Compound, Space group, System, Functional, Remark, Calculated electronic band gap [eV], observed
Ga3AlPN3, Pm, "+1.6% uniaxial strain along [100], other dimensions held", r2SCAN, doubtful: the gap is so narrow that the bands may be crossed or inverted, 0.14, -
Rb3TeF, "Pm-3m, no. 221", +3% equibiaxial strain in (001), PBEsol, -, 1.90, -
Al6PAs2Sb3, P3m1, "+1.5% biaxial strain in the (0001) plane, other dimensions held", revTPSS, -, 0.47, -
In2Ga2Sb3As, "P3m1, no. 156", +3% equibiaxial strain in (0001), HSE06, -, 0.00, -
HfScIn, P4/nmm, -, LDA, -, 0.00, -
LiHfNO, "Pmmn, no. 59", -, HSE06, -, 3.09, -
NbPd6Sb, "P4/mmm, no. 123", -, r2SCAN, -, 0.00, -
CdAs2, I4122, -1.5% biaxial strain in the (110) plane, HSE06, -, 0.98, "unstrained CdAs2 (tetragonal, I4122): band gap 1.0 eV"
CoPt2NiSi2, R3m, +1.5% biaxial strain in the (0001) plane, WC, -, 0.00, -
boron nitride, "Fmm2, no. 42", +5.4% shear deformation between [001] and [010], rVV10, -, 3.44, "unstrained BN (h-BN, P63/mmc): band gap 5.9 eV (approximate)"
Cd2Mn2SeTe3, "P3m1, no. 156", -, HSE06, not the ground state, 1.45, -
SiGe, P3m1, at 6 GPa, GW (G0W0@PBEsol), -, 0.88, "Si0.5Ge0.5 (alloy, amorphous): optical gap 1.43 eV (film, hydrogenated a-Si,Ge:H, about 50 at.% Ge, magnetron sputtered, Tauc plot)"
CdMg4S4Se, I-4m2, -, r2SCAN, -, 3.14, -
GeClBr, C2/m, -, rVV10, doubtful: it relaxed to a cell whose proportions differ from the given one's by over 8%, 2.26, -
calcium metasilicate, "Cmcm, no. 63", -, r²SCANh, -, 5.17, -
aluminum, "Pm-3n, no. 223", -, r2SCAN, -, 0.00, "Al (Fm-3m): band gap 0 eV (a metal, no gap)"
ordered W0.25Mo0.75Se2, "P-6m2, no. 187", -0.75% [11-20] uniaxial strain, r²SCANh, -, 1.42, -
InGa4P2As3, "R3m, no. 160", +1.2% equibiaxial strain in (0001), HSE06, -, 1.26, -
ScGaN2, R-3m, -, GW (G0W0@HSE06), -, 2.83, -
BaAg4Sb2, "R-3m, no. 166", -, OFR2, -, 0.00, -
TiV2Cu, "F-43m, no. 216", -, PBEsol, -, 0.00, -
Pd4AuIn, C2/m, at 9 GPa, TM, -, 0.00, -
lithium niobite (LiNbO2), -, -, PBEsol0, -, 3.05, -
Si3GeSn2, "I-4m2, no. 119", +1% equibiaxial strain in (001), PBEsol+SOC, -, 0.00, -
ScIn2GaO6, "P-6m2, no. 187", -, HSE06, -, 3.54, -
Cu2SnCl6, R3, -, HSE06+D3(BJ), -, 2.41, -
Zr6MnFe2Rh3, "Cmmm, no. 65", -, PBEsol, doubtful: it relaxed to a cell whose proportions differ from the given one's by over 8%, 0.00, -
ordered Cd0.5Zn0.5S, "P-4m2, no. 115", +0.8% [001] uniaxial strain, r2SCAN, -, 1.91, -
zinc-blende cadmium sulfide, "F-43m, no. 216", +1% [001] uniaxial strain, PBEsol, -, 0.99, "unstrained CdS (cubic, F-43m): band gap 2.41 eV"
2H-tantalum disulfide, -, -1.5% equibiaxial strain in (0001), HSE06+D3(BJ), -, 0.00, -
ordered CdSe0.5Te0.5, "R3m, no. 160", "uniaxially strained by +2% along [0001], zero transverse strain", PBEsol, doubtful: the gap is so narrow that the bands may be crossed or inverted, 0.04, -
rhombohedral lanthanum aluminate, "R-3c, no. 167", +2.25% shear deformation between [1-100] and [11-20], QSGW, -, 6.10, "unstrained LaAlO3 (R-3c): band gap 5.6 eV (single crystal, optical measurement)"